First-principles data

We ran revPBE on NiCuAl$_2$ [P4/mmm, tetragonal] (uniaxially strained by +3% along [001], zero transverse strain) and found that its density of electronic states g(E) within roughly 0.2 eV on either side of the Fermi level is 0.239 states/eV per atom, its Fermi velocity averaged over the Fermi surface is 8.999 10⁵ m/s, its strain energy E$_s$ is 5.727 meV atom⁻¹ and its applied uniaxial stress (σ > 0 for tension) is 4.552 GPa.

When ordered Ga$_{0.75}$Al$_{0.25}$N [P$\bar{4}$3m, cubic] (-0.5% [111] uniaxial strain) is calculated with DFT-PBEsol, the static k value is 9.8.

When wurtzite BeTe (uniaxially strained by +1.5% along [11$\bar{2}$0], zero transverse strain) is calculated with DFT-PBEsol, the static k value is 8.5.

When LaAl$_2$B [P6$_2$22, hexagonal] (-2% [11$\bar{2}$0] uniaxial strain) is calculated with PET-OMAD-S (machine-learned potential), the volume per atom is 18.0 Å³ per atom.

We ran DFT-PBEsol on pyrite-type SnO2 [Pa-3] (+2% biaxial strain in the (111) plane) and found that its computed VBM–CBM gap is 0.26 eV. Measurements on unstrained SnO2 (P42/mnm) find a band gap of 3.6 eV (300 K, optical).

We ran DFT-PBEsol on PdMn [Pm$\bar{3}$m, cubic] (P = 10 GPa) and found that its net spin moment is 2.19 μB/atom.

When a sheet of BN (+1.2% uniaxial strain along a shortest lattice vector) is calculated with DFT-PBE, the strain energy E$_s$ is 3.260 meV atom⁻¹ and the uniaxial stress (tension positive) is 3.208 N/m.

When In$_6$P$_5$As [C222, orthorhombic] is calculated with DFT-PBE (remark: doubtful: the gap is so narrow that the bands may be inverted), the reciprocal of the direction-averaged inverse hole effective mass is 0.062 m₀.